DFT results

Crystal; Symmetry; System; Theory; Remark; V/N [Å³ per atom]; experimental value
BaAg2GeSSe3; No. 1; -2% uniaxial strain along [100]; r2SCAN; -; 26.1; -
ZrCuSiP; No. 129; -; r²SCAN+rVV10; -; 15.1; -
β-zinc molybdate; -; -1.5% uniaxial strain along [001]; HSE06; -; 11.0; unstrained ZnMoO4 (P-1): volume = 14.27 Å³/atom (diffraction)
Mg2ZnC3N6; No. 12; -; MACE-MPA-0 (machine-learned potential); -; 11.4; -
BaZn2SiGe; Imm2; -; LDA; -; 19.8; -
CdHg5Te6; No. 156; +0.8% uniaxial strain along [0001]; PBEsol; -; 34.6; -
HfZr3Hg2; P4mm; -; r²SCAN+SOC; -; 22.0; -
LaIn2NC2; No. 164; -; MACE-MPA-0 (machine-learned potential); -; 15.5; -
yttrium indium oxide (YInO3); No. 62; at 6 GPa; HISS+SOC; -; 12.3; YInO3 (P63cm) at ambient pressure: volume = 13.86 Å³/atom (diffraction)
SrBa3S4; No. 166; -; AM05; -; 30.8; -
FeRh3Al2; P4/mmm; -; LDA; -; 12.8; -
Sc3Ni6Zn2In; Immm; -; r2SCAN; -; 14.0; -
CaInAsO; No. 186; -; PBEsol; -; 20.9; -
Au5Tl; Cmmm; -; PBEsol; -; 18.1; -
Mg3Y6Al2In; No. 71; -; MS0; -; 25.3; -
Hg2GeSiAs4; I-4; -2% uniaxial strain along [001]; HSE06; doubtful: the run may have ended in a false, metastable or unconverged electronic or spin state; 24.6; -